TASK predicts that PdSn3 (space group Pmmn) (remark: doubtful: the k-mesh, or the interpolation on it, may be too coarse) has an electronic density of states near the Fermi level (within about 0.2 eV) of 0.410 states/eV per atom.
r2SCAN+rVV10+SOC predicts that Zr<sub>6</sub>Ag<sub>7</sub>F<sub>31</sub> (space group #148) (uniaxially strained by +1% along [11-20]) has a conduction-band effective mass of 0.72 m_e.
HISS gives C12H10N2Te2 (space group P1) (at 1.5 GPa) a calculated band-gap energy of 2.56 eV.
PET-OMat-S (machine-learned potential) gives Pt<sub>3</sub>IrZr<sub>2</sub>Si<sub>4</sub> (space group #115) a formation enthalpy of -0.93 eV atom⁻¹.
DFT-r2SCAN predicts that Sn<sub>2</sub>Co<sub>3</sub>Ni<sub>6</sub>Pd (space group #164) (same cell size and shape as PdNi<sub>6</sub>Au<sub>3</sub>Sn<sub>2</sub>) has an electronic density of states near the Fermi level (within about 0.4 eV) of 0.884 states/eV per atom, a near-E<sub>F</sub> spin polarization of -46.45 % and a maximum local spin moment of 2.133 μB.
DFT-PBEsol predicts that ordered BeSnP<sub>1.5</sub>Sb<sub>0.5</sub> (space group #5) (remark: doubtful: the gap is so narrow that the bands may be inverted) has a conduction-band effective mass of 0.31 m_e.
DFT-PBEsol predicts that Tl<sub>3</sub>ZnAsSe<sub>4</sub> (space group #1) (ε<sub>biax</sub> = -1% in the (001) plane) has an energy difference ΔE with respect to the unstrained lattice of 1.003 meV/atom and an average of the two in-plane principal stresses (tension taken as positive) of -0.539 GPa.
DFT-PBEsol gives AuAg<sub>3</sub>Ti<sub>3</sub> (space group #65) a mean atomic volume of 16.4 Å³/atom.
r2SCAN+rVV10 gives Bi<sub>2</sub>CdHf<sub>6</sub> (space group #189) a formation enthalpy of -0.11 eV atom⁻¹.
DFT-r2SCAN gives SnAlLaCa (space group #38) an electronic density of states near the Fermi level (within about 0.2 eV) of 0.507 states/eV per atom, an average band velocity magnitude at E<sub>F</sub> of 3.250 10⁵ m/s, a Hill shear modulus of 29.84 GPa, an E<sub>Hill</sub> of 74.34 GPa, a VRH Poisson's ratio of 0.246 and a longitudinal sound velocity v<sub>l</sub> (polycrystalline) of 4.460 km/s.
DFT-r2SCAN gives Pd<sub>9</sub>Fe<sub>2</sub>Zr (space group #123) a magnetization M of 0.77 Bohr magnetons per atom.
MS-B86bl gives rock-salt ZrN (space group Fm-3m) a calculated band-gap energy of 0.00 eV. In the lab, it shows a band gap of 0 eV (a metal, no gap).